First-principles data

thallium monofluoride, sheet / r²SCAN / electron affinity: 2.0 eV
Ni<sub>6</sub>Ge<sub>2</sub>P (P-62m, No. 189) / PET-MAD-S 1.6 (machine-learned potential) / volume: 12 Å³/atom
rock-salt stannous sulfide / r2SCAN+rVV10 / bulk modulus: 62 GPa [measured: SnS (Pnma): bulk modulus 38.68 GPa (polycrystal, 97% dense, ultrasonic speeds)]
BaCdF<sub>2</sub>Cl<sub>2</sub> (R-3m, No. 166) / HSE06@PBE / calculated band gap: 5.3 eV
intermetallic W<sub>2</sub>Mo (Fmmm, No. 69), +3% [100] uniaxial strain / EAM (force field) / volume: 16 Å³/atom
silver copper bromide AgCuBr<sub>2</sub> (R3m, No. 160) / revPBE / hole mass (harmonic mean over directions): 0.912 m_e
niobium molybdenum nitride NbMoN<sub>2</sub> (P-6, No. 174) / PBEsol / density of states within about 0.4 eV of the Fermi level: 0.478 states/eV per atom
Cd2Zn3Se2Te3 (Cm) / Stillinger-Weber (force field) / bulk modulus: 57 GPa
tantalum boride Ta<sub>5</sub>B<sub>6</sub> (Cmmm, No. 65) / PBEsol / density of states within about 0.4 eV of the Fermi level: 0.249 states/eV per atom
WN (P63mc) / CHGNet 0.3.0 (machine-learned potential) / bulk modulus: 263 GPa [measured: WN (P-6m2): bulk modulus 383 GPa]
PbSb2O6 (P-31m) / HSE06@PBE / calculated band gap: 3.1 eV [measured: optical gap 3.54 eV (taking the edge as indirect, at an unstated temperature, by diffuse reflectance, on a powder)]
ScBiO2Te (I4mm) / MACE-MPA-0 (machine-learned potential) / formation energy: -1.9 eV/atom
niobium tungsten rhenium sulfide NbW2ReS8 (Pmm2, No. 25) / r2SCAN+D3(BJ) / density of states within about 0.4 eV of the Fermi level: 0.333 states/eV per atom
6H-carborundum, (0001) plane strained biaxially by +1% / GFN1-xTB (tight binding) / hole mass (harmonic mean over directions): 0.885 m_e / energy relative to the unstrained cell: 3.404 meV/atom / mean in-plane stress, positive in tension: 4.753 GPa [measured: unstrained SiC (6H, P63mc): hole mass 1 m_e]
intermetallic Li<sub>3</sub>Zn (Fm-3m, No. 225) / PBE+D3 / elastic constant C44: 19.33 GPa / Poisson's ratio (Hill average): 0.318
wurtzite aluminium arsenide, at the lattice parameters of GaAs / GFN1-xTB (tight binding) / elastic constant C44: 20.74 GPa / Poisson's ratio (Hill average): 0.200 / longitudinal speed of sound in a polycrystal: 4.407 km/s / transverse speed of sound in a polycrystal: 2.698 km/s / elastic Debye temperature: 307.1 K [measured: unstrained AlAs (F-43m): longitudinal speed of sound 5.7 km/s (approximate, derived from GaAs/AlAs superlattice line frequencies with elastic model, along growth axis, Raman folded acoustic phonons); unstrained AlAs (sphalerite, F-43m): Debye temperature 417 K; unstrained AlAs (zincblende, F-43m): Poisson's ratio 0.3]
Pb<sub>2</sub>GeSn (P-6m2, No. 187) / PBEsol / density of states within about 0.2 eV of the Fermi level: 0.489 states/eV per atom
intermetallic WZn<sub>3</sub> (Pm-3m, No. 221) / LDA / density of states within about 0.2 eV of the Fermi level: 0.234 states/eV per atom / mean Fermi velocity: 5.710 10⁵ m/s
tantalum(III) nitride (P6<sub>3</sub>/mmc, No. 194) / PET-OMat-S (machine-learned potential) / elastic constant C44: 210.4 GPa
nickeline (nickel monoarsenide), +2.25% [11-20] uniaxial strain / LDA / density of states within about 0.2 eV of the Fermi level: 0.627 states/eV per atom / mean Fermi velocity: 5.151 10⁵ m/s / energy relative to the unstrained cell: 2.298 meV/atom / uniaxial stress, positive in tension: 2.607 GPa
potassium tetrafluorogallate (I-4m2, No. 119) / HSE03 / calculated smallest direct gap: 7.202 eV
indium gallium aluminum phosphide InGaAlP<sub>3</sub> (P3m1, No. 156), (0001) in-plane biaxial strain of +2%, no out-of-plane cell relaxation / PBEsol / hole mass (harmonic mean over directions): 0.207 m_e / energy relative to the unstrained cell: 9.638 meV/atom / mean in-plane stress, positive in tension: 3.452 GPa
chromium manganese oxide CrMnO<sub>4</sub> (Cmmm, No. 65) / LDA / magnetic moment: 0.4 μB/atom [measured: Mn0.5Cr0.5O2 (alloy, orthorhombically distorted rutile, CaCl2 type, Pnnm): saturation moment per atom 0.107 μB]
KAuSeO<sub>6</sub> (P312, No. 149), under 12 GPa pressure / PBE (remark: doubtful) / lattice constant a: 5.058 Å / lattice constant c: 5.254 Å
vanadium cobalt nickel silicide VCo<sub>2</sub>NiSi<sub>2</sub> (P2<sub>1</sub>/m, No. 11), +1% [001] uniaxial strain / PBEsol / density of states within about 0.4 eV of the Fermi level: 0.873 states/eV per atom / energy relative to the unstrained cell: 0.798 meV/atom / uniaxial stress, positive in tension: 2.350 GPa
Pb3SnO (Pm-3m) / PBE / volume: 26 Å³/atom
Co2NiGaN (P4/mmm) / PBEsol / density: 8.483 g/cm³ / mean distance to the nearest neighbour: 2.001 Å / lattice constant a: 3.683 Å / lattice constant c: 3.756 Å / mean distance from the Co site to its 2 nearest neighbours: 1.842 Å
Sn3N4 (I-43d) / PBE / electron effective mass: 0.10 m_e
In<sub>4</sub>S<sub>3</sub>Te<sub>3</sub> (Immm, No. 71), under 2 GPa pressure / LDA / lattice constant a: 4.139 Å / lattice constant b: 5.795 Å / lattice constant c: 19.85 Å / density: 6.546 g/cm³ / mean distance to the nearest neighbour: 2.773 Å / mean distance from the In site to its first shell of neighbours: 2.836 Å
intermetallic ScNbSn<sub>4</sub> (F222, No. 22), (010) plane strained biaxially by +1% / PBEsol / lattice constant a: 5.590 Å / lattice constant b: 9.371 Å / lattice constant c: 9.869 Å / density: 7.873 g/cm³ / mean distance to the nearest neighbour: 2.932 Å / shortest distance from Sc to its first shell of neighbours: 2.928 Å
Y2GaIn2As (Amm2) / PBE / density: 6.478 g/cm³ / mean distance to the nearest neighbour: 2.972 Å / lattice constant a: 6.025 Å / lattice constant b: 4.472 Å / lattice constant c: 10.51 Å / mean distance from the In site to its 10 nearest neighbours: 3.133 Å
strontium dioxide (I4/mmm, No. 139) / vdW-DF-cx / calculated band gap: 2.8 eV